Calculated properties

* stishovite (SiO2) in P42/mnm, (100) surface, 4.2 Å film: vdW-DF-cx CBM depth below vacuum 4.2 eV; vs experiment: SiO2 (phase not stated): electron affinity = 0.9 eV
* MgZn3O4 in Amm2, Ga substituting for Zn (site 1 of 2), 1 in 12: PBE substitution energy E_sub -0.2 eV
* TiW in Cmmm, (010) face, 6.8 Å thick layer: WC density of states within about 0.2 eV of the Fermi energy 1.543 states/eV per atom
* L12 AlFe3, (111) face, 10.4 Å thick layer: LDA magnetic moment 1.8 Bohr magnetons per atom
* wurtzite InN in P6_3mc, (11-20) face, 5.4 Å thick layer: B3LYP calculated energy gap 1.5 eV; vs experiment: bulk InN (wurtzite, P63mc): band gap = 0.7 eV (298 K, approximate)
* PtSeTe in P-3m1: PBE density of states within about 0.4 eV of the Fermi energy 0.387 states/eV per atom
* GaAlInP3 in P3m1, (11-20) surface, 7.9 Å film: PBEsol calculated energy gap 1.3 eV
* t-ZrO2: rigid-ion Morse (force field) (remark: doubtful) atomic volume 11 Å³ per atom; vs experiment: volume = 11.16 Å³/atom (diffraction)
* Ga3Al2N5 in Cm: PBEsol calculated maximum bandgap in the neighbourhood of the Fermi energy 2.527 eV, calculated energy gap between occupied and unoccupied states 2.527 eV; vs experiment: Al0.4Ga0.6N (alloy, wurtzite, P63mc): band gap = 4.22 eV (film, 295 K, optical transmission)
* HfTiSi2 in Pmc21, (010) surface, 15.4 Å film: r²SCAN density of states within about 0.2 eV of the Fermi energy 0.580 states/eV per atom
* ScIn3O6 in R3: PBE Voigt–Reuss–Hill shear modulus 63.34 GPa, VRH-averaged elastic modulus E 167.4 GPa, elastic stiffness constant C11 265.4 GPa, elastic stiffness constant C12 135.8 GPa, elastic stiffness constant C13 103.5 GPa, elastic stiffness constant C33 211.4 GPa
* cubic AlP: HSE06 calculated energy gap 2.3 eV; vs experiment: band gap = 2.45 eV (300 K, indirect)